half-Heusler NbFeSb / r2SCAN+rVV10 / theoretical band-gap energy 0.7 eV [experiment: band gap = 0.41 eV (room-temperature FTIR reflectance)]
La4N3H3 (space group No. 10) / PBE / theoretical band-gap energy 1.2 eV
TiHfO4 (space group No. 31) / PBE / theoretical band-gap energy 3.4 eV [experiment: TiHfO4 (orthorhombic, Pbcn): optical gap = 3.42 eV (film, annealed, indirect allowed transition, XPS Hf:Ti 0.38:0.62, optical absorption)]
Ba2SnO4, thin (001)-oriented layer, thickness: approx. 13 Å / HSE06@PBE / theoretical band-gap energy 3.9 eV
(110) body-centered cubic V surface, 12.6 Å thin film / PBEsol / theoretical band-gap energy 0.0 eV [experiment: bulk V (Im-3m): band gap = 0 eV (a metal, no gap)]
(100) rutile TiO2 surface (space group No. 136), 9.2 Å thin film / HSE06 / theoretical band-gap energy 3.9 eV [experiment: bulk TiO2 (rutile, P42/mnm): band gap = 3.03 eV (direct forbidden)]
ZnIn2 (space group No. 140) / r2SCAN / theoretical band-gap energy 0.0 eV
VIr3 (space group I4/mmm) / PBE+rVV10L / theoretical band-gap energy 0.0 eV
(010) monoclinic HfO2 surface, 5.2 Å thin film / HSE06@PBE / theoretical band-gap energy 3.4 eV [experiment: bulk HfO2 (monoclinic, P21/c): band gap = 5.8 eV]
SnSi5 (space group No. 156) / HSE06@PBE / theoretical band-gap energy 0.6 eV
InGaS2 (space group No. 160) / HSE06@PBE / theoretical band-gap energy 1.6 eV
Cd5S4Se (space group No. 44) / r2SCAN / theoretical band-gap energy 1.3 eV
CdZn3S4, thin (11-20)-oriented layer, thickness ≈ 8 Å, indices referred to the ordered cell, Te substituted for the outermost S / HSE06@PBE / theoretical band-gap energy 3.2 eV
Ga4TeS3, free-standing 2D crystal / PW91 / theoretical band-gap energy 1.4 eV
SrPd2Ge2 (space group No. 139) / WC / theoretical band-gap energy 0.0 eV [experiment: band gap = 0 eV (ThCr2Si2 type, a metal, no gap)]
(11-20) MgCdSSe surface (space group No. 156), 8.3 Å thin film / r2SCAN / theoretical band-gap energy 2.9 eV